formula  symmetry  theory  volume [Å³ per atom]  lab value
cubic ZrPt  No. 221  EAM (force field)  19.7  volume 18.13 Å³/atom (diffraction)
rhombohedral Hf₅SnN₈  No. 166  MACE-MPA-0 (machine-learned potential)  13.2  -